DFT results

Crystal & Symmetry & System & Functional & Result & measured \\
\hline
LiNi2Ge & Fm-3m & on the lattice of LiNi2Sn & GGA-PBEsol & elastic constant C$_{44}$ 55.34 GPa; largest local spin magnetic moment μ$_{spin}$ 0.000 μ_B; ν$_{VRH}$ 0.333 & - \\
TaWMoAl & F$\bar{4}$3m, no. 216 & - & GGA-PBEsol & elastic constant C$_{44}$ 103.4 GPa; Drude plasma energy ħω_p averaged over directions 5.551 eV; direction-averaged ρλ 6.735 10⁻¹⁶ Ω m²; ν$_{VRH}$ 0.416 & - \\
GaBP$_{2}$ & P$\bar{4}$m2, no. 115 & ε$_{biax}$ = -1% in the (001) plane & GGA-PBEsol & elastic constant C$_{44}$ 99.85 GPa; energy relative to the unstrained structure 2.489 meV atom⁻¹; ⟨σ$_{∥}$⟩ (tension positive) -2.395 GPa; ν$_{VRH}$ 0.227; aggregate compressional wave velocity V$_{P}$ 7.779 km s⁻¹; polycrystalline shear wave velocity 4.626 km s⁻¹ & - \\
Cd2BeSe3 & I-4m2 & - & PET-OMAD-S (machine-learned potential) & elastic constant C$_{44}$ 25.80 GPa; ν$_{VRH}$ 0.339; aggregate compressional wave velocity V$_{P}$ 3.968 km s⁻¹; polycrystalline shear wave velocity 1.959 km s⁻¹; elastic-constant Debye temperature T$_{D}$ 227.1 K & - \\
Ni$_{3}$Sc$_{2}$S$_{2}$ & R$\bar{3}$m, no. 166 & - & MACE-MPA-0 (machine-learned potential) & elastic constant C$_{44}$ 47.85 GPa; ν$_{VRH}$ 0.287; aggregate compressional wave velocity V$_{P}$ 5.276 km s⁻¹; polycrystalline shear wave velocity 2.886 km s⁻¹; elastic-constant Debye temperature T$_{D}$ 387.5 K & - \\
Li$_{2}$CuPb & F$\bar{4}$3m, no. 216 & at the lattice parameters of Li$_{2}$CuSn & GGA-PBEsol & elastic constant C$_{44}$ 55.98 GPa; ν$_{VRH}$ 0.293; aggregate compressional wave velocity V$_{P}$ 3.778 km s⁻¹; polycrystalline shear wave velocity 2.044 km s⁻¹; elastic-constant Debye temperature T$_{D}$ 275.4 K & - \\
SrGaGeH & P3m1 & - & PET-OMAD-S (machine-learned potential) & elastic constant C$_{44}$ 36.32 GPa; ν$_{VRH}$ 0.225; aggregate compressional wave velocity V$_{P}$ 4.241 km s⁻¹; polycrystalline shear wave velocity 2.528 km s⁻¹; elastic-constant Debye temperature T$_{D}$ 314.7 K & - \\
Be (beryllium) & P6$_{3}$/mmc, no. 194 & - & PET-OMat-S (machine-learned potential) & elastic constant C$_{44}$ 143.3 GPa; ν$_{VRH}$ 0.109; aggregate compressional wave velocity V$_{P}$ 12.31 km s⁻¹; polycrystalline shear wave velocity 8.154 km s⁻¹; elastic-constant Debye temperature T$_{D}$ 1337 K & C44 162.5 GPa (hcp, single crystal, 298 K), Poisson's ratio 0.05 (hexagonal), longitudinal speed of sound 12890 m/s, or 12.89 km/s (293 K), transverse speed of sound 8.71 km/s, Debye temperature 1000 K (hcp, moderate-temperature value) \\
NbRu$_{2}$Ir & P4/mmm, no. 123 & - & PET-MAD-S 1.6 (machine-learned potential) & elastic constant C$_{44}$ 184.8 GPa; ν$_{VRH}$ 0.282; aggregate compressional wave velocity V$_{P}$ 5.547 km s⁻¹; polycrystalline shear wave velocity 3.056 km s⁻¹; elastic-constant Debye temperature T$_{D}$ 414.6 K & - \\
Cu$_{2}$ScGaO$_{4}$ & R$\bar{3}$m, no. 166 & (1,1) superlattice & MACE-MPA-0 (machine-learned potential) & elastic constant C$_{44}$ 25.73 GPa; ν$_{VRH}$ 0.344; aggregate compressional wave velocity V$_{P}$ 6.123 km s⁻¹; polycrystalline shear wave velocity 2.984 km s⁻¹; elastic-constant Debye temperature T$_{D}$ 431.0 K & - \\
Sn$_{3}$STe$_{2}$ & P$\bar{3}$m1, no. 164 & - & PET-OMAD-S (machine-learned potential) & elastic constant C$_{44}$ 44.64 GPa; ν$_{VRH}$ 0.296; aggregate compressional wave velocity V$_{P}$ 3.560 km s⁻¹; polycrystalline shear wave velocity 1.917 km s⁻¹; elastic-constant Debye temperature T$_{D}$ 209.0 K & - \\
B2 MgAu & - & - & r²SCAN & elastic constant C$_{44}$ 56.33 GPa; Drude plasma energy ħω_p averaged over directions 9.001 eV; direction-averaged ρλ 8.793 10⁻¹⁶ Ω m²; ν$_{VRH}$ 0.342; aggregate compressional wave velocity V$_{P}$ 3.594 km s⁻¹; polycrystalline shear wave velocity 1.761 km s⁻¹ & - \\
magnesium metasilicate ilmenite & - & - & PET-OMAD-S (machine-learned potential) & elastic constant C$_{44}$ 103.3 GPa; highest zone-center phonon frequency of the computed cell 774.0 cm-1; ν$_{VRH}$ 0.238; aggregate compressional wave velocity V$_{P}$ 9.814 km s⁻¹; polycrystalline shear wave velocity 5.753 km s⁻¹; elastic-constant Debye temperature T$_{D}$ 918.1 K & C44 106 GPa (ilmenite, single crystal), Poisson's ratio 0.24 (akimotoite), longitudinal speed of sound 10.11 km/s (ilmenite, 298 K, VRH aggregate from single-crystal moduli), transverse speed of sound 5.84 km/s (Brillouin scattering), Debye temperature 943 K (ilmenite, from elastic constants, from room-temperature mean sound velocity) \\
HfZrCN & P4/mmm, no. 123 & - & SevenNet-0 (machine-learned potential) & elastic constant C$_{44}$ 107.4 GPa; ν$_{VRH}$ 0.283; aggregate compressional wave velocity V$_{P}$ 6.543 km s⁻¹; polycrystalline shear wave velocity 3.602 km s⁻¹; elastic-constant Debye temperature T$_{D}$ 515.7 K & - \\
YTiSn & P4/nmm, no. 129 & - & r²SCAN & elastic constant C$_{44}$ 43.36 GPa; Drude plasma energy ħω_p averaged over directions 2.394 eV; basal-plane Drude plasma energy ħω_p 2.618 eV; free-carrier plasma energy in the c direction 1.866 eV; direction-averaged ρλ 22.86 10⁻¹⁶ Ω m²; basal-plane ρλ 19.13 10⁻¹⁶ Ω m² & - \\
InGaNAs & R3m, no. 160 & - & PET-OMat-S (machine-learned potential) & elastic constant C$_{44}$ 25.85 GPa; ν$_{VRH}$ 0.397; hardness (Vickers, empirical estimate) 2.223 GPa; aggregate compressional wave velocity V$_{P}$ 3.845 km s⁻¹; polycrystalline shear wave velocity 1.591 km s⁻¹; elastic-constant Debye temperature T$_{D}$ 199.0 K & - \\
LiIrGa$_{2}$ & Fm$\bar{3}$m, no. 225 & at 9 GPa & GGA-PBEsol & elastic constant C$_{44}$ 104.4 GPa; ν$_{VRH}$ 0.379 & - \\
NaCl-type scandium monoselenide & - & - & GGA-PBEsol & elastic constant C$_{44}$ 23.89 GPa; ν$_{VRH}$ 0.292; aggregate compressional wave velocity V$_{P}$ 5.363 km s⁻¹; polycrystalline shear wave velocity 2.907 km s⁻¹; elastic-constant Debye temperature T$_{D}$ 358.1 K & - \\
chalcopyrite CuAlS2 & I-42d & - & PET-OMAD-S (machine-learned potential) & elastic constant C$_{44}$ 46.32 GPa; ν$_{VRH}$ 0.333; aggregate compressional wave velocity V$_{P}$ 6.076 km s⁻¹; polycrystalline shear wave velocity 3.043 km s⁻¹; elastic-constant Debye temperature T$_{D}$ 387.4 K & - \\
TiTaNb$_{2}$C$_{4}$ & P4/mmm, no. 123 & - & MACE-MPA-0 (machine-learned potential) & elastic constant C$_{44}$ 171.7 GPa; ν$_{VRH}$ 0.242; aggregate compressional wave velocity V$_{P}$ 8.289 km s⁻¹; polycrystalline shear wave velocity 4.836 km s⁻¹; elastic-constant Debye temperature T$_{D}$ 717.0 K & - \\
ZrRuPtSi$_{2}$ & I$\bar{4}$m2, no. 119 & - & SevenNet-0 (machine-learned potential) & elastic constant C$_{44}$ 4.81 GPa; ν$_{VRH}$ 0.454 & - \\
LaZn & Pm$\bar{3}$m, no. 221 & - & GGA-PBEsol & elastic constant C$_{44}$ 39.79 GPa; ν$_{VRH}$ 0.281; aggregate compressional wave velocity V$_{P}$ 3.642 km s⁻¹; polycrystalline shear wave velocity 2.008 km s⁻¹; elastic-constant Debye temperature T$_{D}$ 227.6 K & - \\
AuAgZn$_{2}$ & Fm$\bar{3}$m, no. 225 & - & DFT-LDA & elastic constant C$_{44}$ 67.37 GPa; ν$_{VRH}$ 0.409 & - \\
LiBPbO$_{4}$ & I$\bar{4}$, no. 82 & - & PET-OMat-S (machine-learned potential) & elastic constant C$_{44}$ 39.62 GPa; ν$_{VRH}$ 0.293; aggregate compressional wave velocity V$_{P}$ 4.532 km s⁻¹; polycrystalline shear wave velocity 2.451 km s⁻¹; elastic-constant Debye temperature T$_{D}$ 354.0 K & - \\
wurtzite boron phosphide & P6$_{3}$mc, no. 186 & at 4 GPa & PET-OMAD-S (machine-learned potential) & elastic constant C$_{44}$ 119.8 GPa; ν$_{VRH}$ 0.193; aggregate compressional wave velocity V$_{P}$ 10.92 km s⁻¹; polycrystalline shear wave velocity 6.738 km s⁻¹; elastic-constant Debye temperature T$_{D}$ 986.4 K & BP (F-43m) at ambient pressure: Poisson's ratio 0.19, Debye temperature 985 K \\
fcc gold & - & - & GGA-PBE & elastic constant C$_{44}$ 26.20 GPa; ν$_{VRH}$ 0.437; aggregate compressional wave velocity V$_{P}$ 3.005 km s⁻¹; polycrystalline shear wave velocity 1.003 km s⁻¹; elastic-constant Debye temperature T$_{D}$ 129.7 K & C44 43.6 GPa (single crystal, 298 K), Poisson's ratio 0.42 (fcc, as drawn), longitudinal speed of sound 3240 m/s (293 K, hard drawn), transverse speed of sound 1200 m/s (293 K, hard drawn), Debye temperature 162 K (calorimetric, limit T to 0 K) \\
ScAg2Mg & Fm-3m & - & GGA-PBEsol & elastic constant C$_{44}$ 49.11 GPa; ν$_{VRH}$ 0.331; aggregate compressional wave velocity V$_{P}$ 4.424 km s⁻¹; polycrystalline shear wave velocity 2.223 km s⁻¹; elastic-constant Debye temperature T$_{D}$ 281.0 K & - \\
YScInN$_{3}$ & P3m1, no. 156 & - & PET-OMat-S+D3(BJ) (machine-learned potential) & elastic constant C$_{44}$ 86.00 GPa; ν$_{VRH}$ 0.259; aggregate compressional wave velocity V$_{P}$ 7.024 km s⁻¹; polycrystalline shear wave velocity 4.008 km s⁻¹; elastic-constant Debye temperature T$_{D}$ 567.8 K & - \\
Zr$_{3}$MoN$_{4}$ & P$\bar{6}$m2, no. 187 & - & SevenNet-0 (machine-learned potential) & elastic constant C$_{44}$ 76.75 GPa; ν$_{VRH}$ 0.353; aggregate compressional wave velocity V$_{P}$ 6.747 km s⁻¹; polycrystalline shear wave velocity 3.220 km s⁻¹; elastic-constant Debye temperature T$_{D}$ 475.5 K & - \\
ordered Hg$_{0.5}$Zn$_{0.5}$Se & P3m1, no. 156 & - & GGA-PBEsol & elastic constant C$_{44}$ 16.89 GPa; ν$_{VRH}$ 0.347; aggregate compressional wave velocity V$_{P}$ 3.429 km s⁻¹; polycrystalline shear wave velocity 1.658 km s⁻¹; elastic-constant Debye temperature T$_{D}$ 188.3 K & - \\
LaAgSb$_{2}$ & P4/nmm, no. 129 & - & GGA-PBEsol & elastic constant C$_{44}$ 39.29 GPa; ν$_{VRH}$ 0.284; aggregate compressional wave velocity V$_{P}$ 3.847 km s⁻¹; polycrystalline shear wave velocity 2.114 km s⁻¹; elastic-constant Debye temperature T$_{D}$ 238.3 K & Debye temperature 260 K (layered tetragonal Sb-square-net structure, single crystal, calorimetric, relaxation calorimetry) \\
VMoC & I$\bar{4}$m2, no. 119 & - & PET-MAD-S 1.6 (machine-learned potential) & elastic constant C$_{44}$ 88.61 GPa; ν$_{VRH}$ 0.297; aggregate compressional wave velocity V$_{P}$ 6.768 km s⁻¹; polycrystalline shear wave velocity 3.636 km s⁻¹; elastic-constant Debye temperature T$_{D}$ 529.9 K & - \\